We ran PBEsol on Sn2Mo (P6222, no. 180) (+1.6% biaxial strain in the (0001) plane) and found that its lattice constant a is 5.261 Å, its lattice constant c is 7.339 Å, its density is 9.440 g/cm³, its mean distance to the nearest neighbour is 2.872 Å, its shortest distance from Sn to its first shell of neighbours is 2.872 Å and its longest distance from Sn to its first shell of neighbours is 3.097 Å. We ran PET-OMat-S (machine-learned potential) on InGa3Al2P6 (P-4m2) and found that its energy of formation is -0.45 eV/atom. We ran LDA on PtMoS4 (P-6m2, no. 187) (on the lattice of MoPtSe4) and found that its calculated band gap is 0.00 eV. When ordered Sn0.25Ge0.25Si0.5O2 (Imm2, no. 44) (-1.2% biaxial strain in the (100) plane) is calculated with PBEsol, the longest distance from Ge to its first shell of neighbours is 1.913 Å and the strain normal to the (100) plane is 0.501 %. When GeZrN2 (P-6m2) is calculated with PBEsol, the energy of formation is -0.45 eV/atom. We ran r2SCAN on NbPbAsO6 (P312, no. 149) and found that its hole mass (harmonic mean over directions) is 0.640 m_e, its shear modulus (Hill average) is 45.13 GPa, its Young's modulus (Hill average) is 119.8 GPa, its elastic constant C11 is 246.7 GPa and its elastic constant C12 is 140.5 GPa. When 1T-HfS2 (+2% biaxial strain in the (0001) plane) is calculated with PBE+D3(BJ), the calculated smallest direct gap is 1.740 eV. We ran PET-OMat-S (machine-learned potential) on nickeline (NiAs) (-1% biaxial strain in the (10-10) plane) and found that its lowest optical phonon at the zone centre (negative if imaginary) is 120.8 cm⁻¹. We ran Stillinger-Weber (force field) on ordered Cd0.5Hg0.5S0.5Te0.5 (Pmm2, no. 25) and found that its lowest optical phonon at the zone centre (negative if imaginary) is 43.30 cm⁻¹. When InAlPAs (Pm) (+1.5% uniaxial strain along [010]) is calculated with PET-OMAD-S+D3(BJ) (machine-learned potential), the energy relative to the unstrained cell is 1.322 meV/atom and the uniaxial stress, positive in tension is 1.231 GPa. We ran r2SCAN on RuTiO4 (P-421m, no. 113) (+0.5% uniaxial strain along [001]) and found that its density of states within about 0.4 eV of the Fermi level is 0.471 states/eV per atom. We ran PBE on Al8WTi3 (Amm2, no. 38) and found that its density of states within about 0.4 eV of the Fermi level is 0.528 states/eV per atom. We ran PBE on Fe2MoB4 (Immm, no. 71) (+2.25% biaxial strain in the (100) plane) (remark: doubtful) and found that its energy relative to the unstrained cell is 14.72 meV/atom. When HfPtSi (F-43m) (+2% uniaxial strain along [001]) is calculated with PBE, the volume is 19.1 Å³/atom. Experiment gives unstrained HfPtSi (Pnma) a volume of 15.91 Å³/atom (diffraction). When InBN2 (P3m1, no. 156) is calculated with PBE (remark: without LO-TO splitting), the top optical phonon is 1182 cm-1. When wurtzite InN (-2.25% biaxial strain in the (0001) plane) is calculated with GFN1-xTB (tight binding), the lowest optical phonon at the zone centre (negative if imaginary) is 67.98 cm⁻¹.